Computed values

strontium hexafluorozirconate (SrZrF₆) (Fm-3m) by HSE06 => theoretical band gap 9.3 eV
ZnGa2Se2Te2 (P1) by HSE06 => theoretical band gap 2.0 eV
CoPd7 (I4/mmm) by PBEsol => theoretical band gap 0.0 eV
β-gallium monosulfide, +2% uniaxial strain along [11-20] by DD-PBE0 => theoretical band gap 2.4 eV [measured: unstrained GaS (beta polytype, hexagonal, P63/mmc): band gap 2.59 eV (77 K)]